Computed values

When LiTaSe3 (Pnma) (treated as non-magnetic) is calculated with r2SCAN+rVV10, the mean atomic volume is 24.5 Å3/atom. We ran r2SCAN+rVV10 on NaTlAg2F6 (P2_1/c) and found that its mean atomic volume is 14.3 Å3/atom. When RuOCl2 (Immm) is calculated with r2SCAN+rVV10, the mean atomic volume is 18.2 Å3/atom. We ran r2SCAN+rVV10 on Cs2OsO4Cl2 (C2) and found that its mean atomic volume is 26.8 Å3/atom. When Na2Cu8Se5 (C2) is calculated with hybrid DFT (HSE06), the mean atomic volume is 18.2 Å3/atom. When Li2TiF6 (Fddd) is calculated with DFT (r2SCAN), the mean atomic volume is 11.3 Å3/atom. Experimentally, Li2TiF6 (P42/mnm) has a volume of 10.64 Å³/atom (diffraction). When SrB2O4 (C2/c) is calculated with DFT-PBE, the mean atomic volume is 12.8 Å3/atom. Experimentally, SrB2O4 (Pbcn) has a volume of 12.26 Å³/atom (293 K, diffraction). When KSrMgF5 (P4/nmm) is calculated with r2SCAN+rVV10, the mean atomic volume is 13.6 Å3/atom. When CuNb4N5 (P-6m2) (no spin) is calculated with DFT (r2SCAN), the mean atomic volume is 11.3 Å3/atom. We ran DFT (r2SCAN) on Rb2Al2Sb2O7 (P-3m1) and found that its mean atomic volume is 18.1 Å3/atom. When CsTlHfO3 (Amm2) is calculated with hybrid DFT (HSE06), the mean atomic volume is 20.4 Å3/atom. We ran DFT (r2SCAN) on YCo4Ni (P-6m2) and found that its mean atomic volume is 13.7 Å3/atom. When LiMnNiGe (F-43m) is calculated with DFT-PBE, the mean atomic volume is 12.5 Å3/atom. When Hg3AlCl4 (P-1) is calculated with r2SCAN+D4, the mean atomic volume is 27.3 Å3/atom. When CsRaInTe3 (Cmcm) is calculated with DFT-PBE, the mean atomic volume is 49.4 Å3/atom. When Cr2MnC (Pnma) is calculated with DFT-PBE, the mean atomic volume is 9.6 Å3/atom.